crystal  space group  case  theory  remark  result  experiment
hafnium aluminum carbide (Hf3Al3C5)  #194  -  GGA-PBE  -  volume 12.0 Å³/atom  -
Sn7Si3  R3m  -  GFN1-xTB (tight binding)  without LO-TO splitting  ω_max(Γ) 476 cm⁻¹  -
L12 trinickel silicide  -  +3.6% (111) biaxial strain, out-of-plane dimension fixed  GGA-PBEsol  without LO-TO splitting  ω_max(Γ) 293 cm⁻¹  -
indium gallium arsenide (In2GaAs3)  #44  -  PBEsol+D3  -  lowest optical phonon frequency at Γ (imaginary shown as negative) 49.21 cm⁻¹  -
ordered InP0.5As0.5  #115  ε_biax = +2% in the (100) plane  PET-OMat-S (machine-learned potential)  -  elastic strain energy 7.481 meV atom⁻¹; mean in-plane stress σ∥ (positive = tensile) 2.079 GPa  -
intermetallic Fe2CoNi  #8  external pressure of 10 GPa  DFT-LDA  -  electronic DOS in a window of about ±0.2 eV centered on the Fermi energy 1.095 states/eV per atom; average Fermi velocity 2.322 10⁵ m/s; spin polarization near EF -34.54 %; maximum spin magnetic moment on a single atom 2.433 Bohr magnetons  -
niobium chromium nitride (Nb3CrN4)  #12  -  MACE-MPA-0 (machine-learned potential)  not the ground state; without LO-TO splitting  ω_max(Γ) 486 cm⁻¹  -
Sb2WO6  #41  ε_biax = -3% in the (001) plane  DFT-LDA  -  a-axis length 5.131 angstrom; lattice parameter b 16.07 angstrom; c 5.478 angstrom; crystal density 7.694 g/cc; mean NN distance 1.919 angstrom; min. W–1NN distance 1.792 angstrom  unstrained Sb2WO6 (tungstibite, P21212): density 6.9 g/cm³ (single crystal)
Sn3SiC4  P-43m  -  DFT-LDA  -  bulk modulus B 163 GPa  -
ordered Cd0.5Hg0.5Se  #115  +1% (001) biaxial strain, out-of-plane dimension fixed  r2SCAN meta-GGA  -  elastic strain energy 1.812 meV atom⁻¹; mean in-plane stress σ∥ (positive = tensile) 1.026 GPa  -
ordered CoGe0.4Si0.6  #123  -  r2SCAN meta-GGA  -  calculated Eg 0.00 eV  -
chalcopyrite silver indium disulfide  -  +3% (110) biaxial strain, out-of-plane dimension fixed  PET-OMat-S (machine-learned potential)  -  elastic strain energy 15.62 meV atom⁻¹; mean in-plane stress σ∥ (positive = tensile) 3.072 GPa  -
aluminium  -  -  DFT-LDA  -  volume 15.8 Å³/atom  volume 16.60 Å³/atom (diffraction)
iron monoantimonide  #63  ε_biax = -0.5% in the (001) plane  GGA-PBEsol  -  distance from Fe to its farthest first-shell neighbor 2.590 angstrom; lattice strain perpendicular to the (001) planes 0.374 %  -
hcp elemental rhodium  #194  external pressure of 4.5 GPa  MEAM (force field)  without LO-TO splitting  ω_max(Γ) 329 cm⁻¹  -
intermetallic Y3Au4  #148  -  r2SCAN meta-GGA  -  volume 22.3 Å³/atom  -